Ag2GaAlS4 (space group I-4) | r2SCANh | calculated energy gap: 2.73 eV
tetragonal BTO (space group P4mm, No. 99) | r2SCAN+rVV10 | crystal density: 6.05 g cm⁻³ | ΔE vs. competing phases: -47 meV per atom | cohesive energy: 6.63 eV per atom; vs expt.: density 5.9 g/cm³ (single crystal, given as specific gravity)
beta-germanium diselenide (space group P21/c, No. 14), Zn_i defect | the study of a defect in DD-RSH-CAM (with r2SCAN+rVV10's lattice and size correction) | donor level below the CBM (DD-RSH-CAM): 1.46 eV | DD-RSH-CAM acceptor transition level of the defect relative to the valence band maximum: 2.70 eV | DD-RSH-CAM depth of the defect's deepest level from the nearer band edge: 1.46 eV
(103)-oriented ThCr2Si2-type YIr2Si2 surface | DFT-r2SCAN | surface energy per unit area: 1.87 J/m^2
MnFe3Al4 (space group P4/mmm, No. 123) | DFT-r2SCAN | magnetization M: 0.00 μB/atom
(110)-oriented Ag8Mg16InGa7Te32 surface (space group I-42m, No. 121) | DFT-r2SCAN | surface energy per unit area: 0.33 J/m^2
Y3Au4Zn2 (space group Amm2, No. 38), metal: Y | DFT-r2SCAN | reduction potential vs. Y: 0.36 V | Y capacity of the first reduction step: 31 mAh/g | upper limit of the electrochemical stability window vs. Y: 0.47 V | first-step Y extraction capacity: 48 mAh/g
ordered Ga0.2Al0.8As (space group Imm2, No. 44) | DFT-r2SCAN | formation enthalpy: -0.59 eV per atom
hafnium mononitride (space group P63/mmc, No. 194) | DFT-r2SCAN | atomic volume: 11.6 Å³/atom; vs expt.: HfN (Fm-3m): volume 11.53 Å³/atom (diffraction)
layered LiRhO2 | r2SCAN+rVV10 | incompressibility: 140 GPa
(111)-oriented tricopper arsenide surface (space group Pm-3m, No. 221) | DFT-r2SCAN | WF: 4.68 eV
LuAP perovskite | DFT-HSE06 | calculated minimum vertical gap between the valence and conduction bands: 7.78 eV
AlCr2O6 (space group P321, No. 150) | DFT-r2SCAN (remark: with most of the surface rearranged) | flatness of the Wulff construction: 1
BaPt2SnBi (space group P21/m) | r2SCAN+rVV10 | formation enthalpy: -0.80 eV per atom
scheelite-type silver pertechnetate (space group I41/a, No. 88) | DFT-HSE06 | HSE06 Fermi surface complexity factor for electrons: 1.9 | HSE06 conduction-band effective mass in the light-mass direction: 1.15 m_0 | maximum eigenvalue of the electron effective mass tensor at the HSE06 level: 2.48 m_0 | HSE06 minimum direct CB1–CB2 splitting near the CBM: 0.29 eV | assured Fermi surface complexity factor for electrons from HSE06: 1.9 | assured HSE06 electron DOS effective mass: 2.15 m_0
Sc4GaTe3 (space group P2/c, No. 13) | DFT-r2SCAN | crystal density: 5.32 g cm⁻³ | ΔE vs. competing phases: 29 meV per atom | cohesive energy: 4.39 eV per atom | D(EF): 0.37 per eV per atom
Lu4Ti3O12 (space group P-1, No. 2) | DFT-r2SCAN | modulus of elasticity in shear: 93 GPa | elastic modulus: 239 GPa
CaYMg6 (space group Amm2, No. 38) | DFT-r2SCAN | magnetization M: 0.00 μB/atom
TiTaC (space group P3m1, No. 156) | DFT-r2SCAN | magnetization M: 0.17 μB/atom
SrAu3In3 (space group Pmmn), (012) surface | DFT-r2SCAN | surface energy per unit area: 0.76 J/m^2
CaMgZn (space group Amm2), (102) surface | DFT-r2SCAN | surface energy per unit area: 0.74 J/m^2
SnTe8Se7O32 (space group P1) | r2SCANh | formation enthalpy: -0.92 eV per atom
B20 PtAl (space group P213) | DFT-r2SCAN | modulus of elasticity in shear: 84 GPa | elastic modulus: 220 GPa
Cu4Si (space group I4/m, No. 87) | r2SCAN, at 300 K with vibrations | equilibrium volume at room temperature (r2SCAN + phonons): 11.76 Å³/atom